First-principles data

LaPdAu$_{2}$ (Cmcm) was studied in r2SCAN, where its volume per atom equals 21.3 Å³ per atom. Experiment gives NbMnSi (P-62m) a volume of 14.07 Å³/atom (diffraction). NbMnSi (P4/nmm) was studied in r2SCAN, where its volume per atom equals 14.2 Å³ per atom.